{"formula": "MnCu2", "sg": "Cmcm", "xc": "r2SCAN meta-GGA", "calculated bandgap energy [eV]": 0.00}
{"formula": "cesium lead iodide", "sg": "Cmcm", "case": "+1.6% biaxial strain parallel to (001), zero out-of-plane strain", "xc": "B3LYP", "calculated bandgap energy [eV]": 3.49}
{"formula": "Hg2GeTe4", "sg": "I-4", "case": "-2% (100) biaxial strain", "xc": "DFT (PBEsol)", "atomic volume [Å³ per atom]": 31.3}
{"formula": "β-quartz silica", "case": "+2.4% axial strain in the [0001] direction", "measured": "unstrained SiO2 (P6222): volume 13.23 Å³/atom (diffraction)", "xc": "r2SCAN meta-GGA", "atomic volume [Å³ per atom]": 13.7}
{"formula": "carbon diselenide", "sg": "Pnma", "xc": "HSE06+D3", "atomic volume [Å³ per atom]": 33.3}
{"formula": "Tl2Se", "sg": "P-3m1", "case": "on the lattice of In2Se", "xc": "DFT (PBEsol)", "remark": "doubtful", "average electron speed at the Fermi level [10⁵ m/s]": 8.951}
{"formula": "SrNi2Pb2", "sg": "I4/mmm", "xc": "DFT (PBEsol)", "mean density of states in a window of roughly ±0.2 eV centred on EF [states/eV per atom]": 0.650}
{"formula": "Pb3GeSe4", "sg": "Pm", "case": "ordered, space group P1", "xc": "HSE06 hybrid DFT", "remark": "doubtful: it includes the strain energy of another functional's geometry", "energy relative to the Pm ordering [meV/atom]": -0.055}
{"formula": "VCu5", "sg": "Cmmm", "xc": "N12", "calculated bandgap energy [eV]": 0.00}
{"formula": "LaScCu2O4", "sg": "P-3m1", "xc": "DFT (PBEsol)", "second-order elastic constant C33 [GPa]": 273.1, "second-order elastic constant C44 [GPa]": 11.36, "Voigt-Reuss-Hill Poisson ratio ν_VRH": 0.399, "longitudinal wave velocity of the polycrystalline aggregate [km s⁻¹]": 5.507, "shear sound speed (polycrystalline) [km s⁻¹]": 2.261, "θD^el [K]": 307.1}
{"formula": "MoMn2Al5", "sg": "I4/mmm", "case": "ε = -4.5% along [100], all other strain components zero", "xc": "HSEsol", "calculated bandgap energy [eV]": 0.00}
{"formula": "Cs4In4Po3Te", "sg": "Cm", "xc": "r2SCAN meta-GGA", "avg. NN distance at the Cs site (8 neighbors) [Å]": 3.974}